r2SCAN gives cotunnite-type MgH₂ (remark: without LO-TO splitting) a highest phonon wavenumber at q = 0 (without LO–TO splitting) of 1296 cm^-1.
PET-OMAD-S+D3(BJ) (machine-learned potential) gives trigonal Al₂NP (P3m1) (at 20 GPa) (remark: without LO-TO splitting) a highest phonon wavenumber at q = 0 (without LO–TO splitting) of 819 cm^-1.
non-SCC DFTB+LJ (tight binding) gives a sheet of MoS₂ (remark: without LO-TO splitting) a highest phonon wavenumber at q = 0 (without LO–TO splitting) of 727 cm^-1.
GFN1-xTB (tight binding) predicts that alpha-Ti (P6₃/mmc) (-1% biaxial strain in the (0001) plane) (remark: without LO-TO splitting) has a highest phonon wavenumber at q = 0 (without LO–TO splitting) of 303 cm^-1.
RPBE gives SnGe (F-43m) (+3% biaxial strain in the (001) plane) (remark: without LO-TO splitting) a highest phonon wavenumber at q = 0 (without LO–TO splitting) of 203 cm^-1.
PET-OMat-S (machine-learned potential) gives PdNiSi4 (R-3m) (remark: doubtful: it relaxed to a cell whose proportions differ from the given one's by over 8%; without LO-TO splitting) a highest phonon wavenumber at q = 0 (without LO–TO splitting) of 336 cm^-1.
PBE gives hexagonal LaHg₂ (P6/mmm) (-3% biaxial strain in the (0001) plane) (remark: without LO-TO splitting) a highest phonon wavenumber at q = 0 (without LO–TO splitting) of 127 cm^-1.
PBE predicts that cubic Li₃Ge (Fm3̄m) (remark: without LO-TO splitting) has a highest phonon wavenumber at q = 0 (without LO–TO splitting) of 385 cm^-1.
optB88-vdW gives orthorhombic OsSb₂ (Pnnm) (+2% uniaxial strain along [100]) (remark: without LO-TO splitting) a highest phonon wavenumber at q = 0 (without LO–TO splitting) of 215 cm^-1.
PET-OMat-S (machine-learned potential) gives CaMnPb (P4/nmm) (remark: not the ground state; without LO-TO splitting) a highest phonon wavenumber at q = 0 (without LO–TO splitting) of 182 cm^-1.
SevenNet-l3i5 (machine-learned potential) gives rhombohedral Zr₂Ni₈AgGa (R3m) (remark: without LO-TO splitting) a highest phonon wavenumber at q = 0 (without LO–TO splitting) of 335 cm^-1.
PET-OMAD-S (machine-learned potential) predicts that monoclinic Cu₂NCl (C2) (remark: without LO-TO splitting) has a highest phonon wavenumber at q = 0 (without LO–TO splitting) of 573 cm^-1.
Measurements on unstrained KLuS2 (R-3m) find a highest zone-centre phonon of 287 cm⁻¹ (single crystal, 300 K, Raman). r2SCAN gives rhombohedral KLuS₂ (R3̄m) (+3% biaxial strain in the (10-10) plane) (remark: without LO-TO splitting) a highest phonon wavenumber at q = 0 (without LO–TO splitting) of 277 cm^-1.
PBEsol predicts that pyrite-type MgTe₂ (+3% biaxial strain in the (111) plane) (remark: without LO-TO splitting) has a highest phonon wavenumber at q = 0 (without LO–TO splitting) of 216 cm^-1.
PBE gives tetragonal CuAlSiSe₄ (I4̄) (+3% biaxial strain in the (001) plane) (remark: without LO-TO splitting) a highest phonon wavenumber at q = 0 (without LO–TO splitting) of 382 cm^-1.
SevenNet-0 (machine-learned potential) predicts that rhombohedral Pb₃LaTa₃O₁₂ (R3m) (remark: without LO-TO splitting) has a highest phonon wavenumber at q = 0 (without LO–TO splitting) of 848 cm^-1.